Computed values

Crystal & Symmetry & System & measured & Method & Remark & Result \\
\hline
trigonal La3Br2 & No. 164 & - & - & r2SCAN+rVV10 & the magnetic order is undecided & magnetization M 0.00 μB/atom \\
orthorhombic LiIO3 & No. 33 & - & volume 14.56 Å³/atom (diffraction) & r2SCAN & - & cell volume per atom 14.2 Å3/atom \\
monoclinic Li2CdCl4 & No. 11 & - & - & a learned potential, harmonic, on a structure that the potential relaxed and DFT didn't & - & lowest Γ-point optical phonon frequency from a machine-learned potential (negative if imaginary) 53 cm^-1; ML-potential frequency of the top Gamma-point phonon excluding the LO shift 431 cm^-1; lowest cell-doubling zone-boundary phonon frequency (MLIP, imaginary modes shown as negative) 14 cm^-1; largest imaginary phonon frequency from a machine-learning potential (given as negative, 0 if none) 0 cm^-1; highest phonon frequency from a machine-learned interatomic potential 472 cm^-1; mean phonon frequency ⟨ω⟩ (MLIP) 182 cm^-1 \\
rutile-type VF2 & - & - & - & r2SCAN+U & - & calculated direct band gap 2.60 eV \\
monoclinic CrV2O7 & No. 5 & element: Li & - & r2SCAN & - & calculated energy gap Eg of the lithium-filled host 1.80 eV \\
tetragonal YCo2Ge2 & No. 139 & - & - & r2SCAN & - & modulus of elasticity in shear 84 GPa; E 210 GPa \\
tetragonal Cs2CuO2 & No. 139 & - & - & r2SCAN & - & formation energy -1.12 eV atom⁻¹ \\
vacancy-ordered double perovskite Cs2PdBr6 & - & - & - & r2SCAN+rVV10 & - & formation energy -1.19 eV atom⁻¹ \\
cubic CsPdBr3 & No. 221 & - & - & r2SCAN+rVV10 & - & crystal density 5.56 g/cm3; cohesive energy Ec 3.05 eV atom⁻¹; Fermi-level density of states 0.238 per eV per atom \\
trigonal Li2CaCr2O8 & No. 147 & - & - & r2SCAN & - & cell volume per atom 14.0 Å3/atom \\
tetragonal Nb4Ni6Sn5 & No. 82 & - & - & PBE & - & formation energy -0.23 eV atom⁻¹ \\
cubic Tl3PO4 & No. 225 & - & - & HSE06 & - & calculated direct band gap 1.63 eV \\
SnO & Pbca & - & - & r2SCAN & - & ε∞ (r2SCAN) 6.38 \\
tetragonal BaAg2P4 & No. 139 & - & - & r2SCAN & - & crystal density 5.06 g/cm3; energy relative to competing phases 142 meV per atom; cohesive energy Ec 3.40 eV atom⁻¹; Fermi-level density of states 0.32 per eV per atom \\
orthorhombic LiMnO2 & No. 62 & - & LiMnO2 (orthorhombic, Pmmn): density 4.2 g/cm³ & r2SCAN+U+rVV10 & - & crystal density 4.28 g/cm3; energy relative to competing phases 59 meV per atom \\
spinel ZnGa2O4 & Fd-3m & - & - & r2SCAN & - & cell volume per atom 10.3 Å3/atom \\